Computed values

formula, symmetry, case, expt., functional, remark, result
ReTe2 (rhenium ditelluride), "P63/mmc, no. 194", -, -, rev-vdW-DF2, doubtful, ΔH_f 0.2 eV per atom
Ag2CuSn, "Pmm2, no. 25", +3% biaxial strain in the (010) plane, -, PBE+D3(BJ), -, average DOS within approximately ±0.2 eV of the Fermi level 0.295 states/eV per atom
YbNiSb, "F-43m, no. 216", +2.4% biaxial strain in the (001) plane, -, DFT-PBEsol, -, mass density 9.203 g/cc; mean nearest-neighbour (NN) spacing 2.747 Å; shortest Ni–X distance (X in the first shell) 2.747 Å; longest Ni–X distance (X = first-shell neighbor) 2.747 Å
ZnSiPSb, "I212121, no. 24", -, -, DFT-PBEsol, -, mass density 4.528 g/cc; mean nearest-neighbour (NN) spacing 2.387 Å; cell parameter a 5.626 Å; lattice parameter b 5.719 Å; c lattice constant 11.22 Å; average nearest-neighbor distance at the 4-coordinate Si site 2.422 Å
In (indium metal), "Im-3m, no. 229", started as I4/mmm, In (I4/mmm): volume 25.49 Å³/atom (diffraction), PET-MAD-S 1.6 (machine-learned potential), -, average volume per atom 26 Å³/atom
PbTaCSn, R3m, -, -, rev-vdW-DF2, -, average volume per atom 22 Å³/atom
Pt3PdGe4, "Pm, no. 6", -, -, DFT-PBE, -, ΔH_f -0.5 eV per atom
AlN, P63/mmc, +1.5% uniaxial strain along [11-20], -, PBEsol+D3, -, hole effective mass (harmonic mean over directions) 0.675 mₑ; strain energy E_s 3.305 meV/atom; uniaxial stress σ (positive in tension) 8.108 GPa
AsS (arsenic(II) sulfide), "Fm-3m, no. 225", -, "AsS (P21/c): volume 25.13 Å³/atom (293 K, diffraction)", DFT-PBEsol, -, average volume per atom 19 Å³/atom
MnFe2Co, "P-6m2, no. 187", -, -, MEAM (force field), -, "C44 42.18 GPa; ν_H 0.366; speed of sound (longitudinal, polycrystalline) 5.559 km s⁻¹; S-wave velocity of the polycrystalline material 2.553 km s⁻¹; Θ_D (elastic) 377.0 K"
HfNF, "F-43m, no. 216", -, -, DFT-PBEsol, -, average volume per atom 11 Å³/atom
ScTaO4, I-4m2, -, -, hybrid DFT (HSE06), -, calculated E_gap 4.1 eV
Ba2HfZrO6, "P4/mmm, no. 123", -, -, HSE03, -, calculated minimum vertical band gap 4.809 eV
antiperovskite Mn3ZnC, Pm-3m, -, a = 3.925 Å (cubic antiperovskite), DFT-PBE, -, mass density 6.943 g/cc; mean nearest-neighbour (NN) spacing 2.095 Å; cell parameter a 3.869 Å; average nearest-neighbor distance at the 12-coordinate Zn site 2.736 Å
BaSi6N8, Imm2, -0.5% biaxial strain in the (100) plane, -, DFT-PBE, -, calculated minimum vertical band gap 3.678 eV
CaBaZr2O6, Amm2, -, -, DFT (r2SCAN), doubtful: it includes the strain energy of another functional's geometry, energy relative to the P4/mmm phase -26.22 meV/atom